DFT results

In the lab, Ga2Mg (P63/mmc) shows a volume of 19.01 Å³/atom (diffraction). With DFT-LDA, we obtain for Ga$_{2}$Mg (R-3m, no. 166) a volume per atom of 20.3 A^3/atom.
With HISS, we obtain for LaHS2 (P21/m) (-3% uniaxial strain along [100], other dimensions held) a theoretical direct band gap of 3.668 eV, a strain-induced change in total energy of 5.995 meV per atom and a uniaxial stress (tension positive) of -2.942 GPa.
With HISS+SOC, we obtain for Be$_{2}$HgTe$_{4}$Zn (P3m1, no. 156) a compression modulus of 53 GPa.
As measured, CTa2 (P-3m1) has a volume of 13.77 Å³/atom (293 K, diffraction). Calculations on CTa$_{2}$ (P-31m, no. 162) with mBEEF yield a volume per atom of 13.5 A^3/atom.